TaSi2C3 in Cmc21 by DFT (PBEsol) => atomic volume 11.2 Å³ per atom
Ni3Pt5Co2 in C2/m by EAM (force field) => atomic volume 12.7 Å³ per atom
Pd3Au4 in Immm by PET-MAD-S 1.6 (machine-learned potential) => atomic volume 16.5 Å³ per atom
VNbTa3 in C2/m by SevenNet-0 (machine-learned potential) => atomic volume 17.4 Å³ per atom
Ir4NbTa in P1 by DFT (r2SCAN) => atomic volume 15.4 Å³ per atom
AgGaTe2 in P21/c by DFT (PBEsol) => atomic volume 28.8 Å³ per atom; vs measured: AgGaTe2 (I-42d): volume = 29.51 Å³/atom (diffraction)
Ge3Sn4Si in I-42m by DFT (r2SCAN) => atomic volume 28.3 Å³ per atom
Pd3S2 in R32 by DFT (r2SCAN) => atomic volume 17.2 Å³ per atom
Nb2MgS4 in Pnnm by DFT (r2SCAN) => atomic volume 18.1 Å³ per atom
Al2Zn3Mg2 in C2/m by SevenNet-l3i5 (machine-learned potential) (remark: doubtful: it relaxed to a cell whose proportions differ from the given one's by over 8%) => atomic volume 17.4 Å³ per atom
In2Al3P2As3 in Imm2 by DFT (PBEsol) => atomic volume 23.8 Å³ per atom
CaY2Au2AgIn3 in Imm2 by DFT (PBEsol) => atomic volume 22.4 Å³ per atom
Mo2NbN3 in P6322 by DFT (r2SCAN) => atomic volume 10.2 Å³ per atom
Ba4SO3 in P-43m by MACE-MPA-0 (machine-learned potential) => atomic volume 30.3 Å³ per atom
ZnFe5 in Cmmm by DFT (PBEsol) => atomic volume 11.3 Å³ per atom
Pb4CdTe3S2 in Imm2 by DFT (PBEsol) => atomic volume 29.0 Å³ per atom
HfSTe in P21/m by r2SCAN+D3(BJ) => atomic volume 27.6 Å³ per atom
Al5AgNi4 in P4/mmm by r2SCAN+rVV10 => atomic volume 12.5 Å³ per atom
Li2Ba2SbBi in P-6m2 by DFT (PBEsol) => atomic volume 31.4 Å³ per atom
PtFe3 in I4/mmm by MACE-MPA-0 (machine-learned potential) (remark: doubtful: it relaxed to a cell whose proportions differ from the given one's by over 8%) => atomic volume 13.1 Å³ per atom; vs measured: PtFe3 (Pm-3m): volume = 14.49 Å³/atom (diffraction)
Bi2Zr6Mg in P-62m by DFT (PBEsol) => atomic volume 22.8 Å³ per atom
Ti2IrAl8 in P4/mmm by DFT (r2SCAN) => atomic volume 16.0 Å³ per atom
Ag3O4 (silver(II,III) oxide) in P21/c by DFT (r2SCAN) => atomic volume 13.1 Å³ per atom; vs measured: volume = 12.84 Å³/atom (diffraction)
Nb8Sn in I4/mmm by MACE-MPA-0 (machine-learned potential) => atomic volume 18.7 Å³ per atom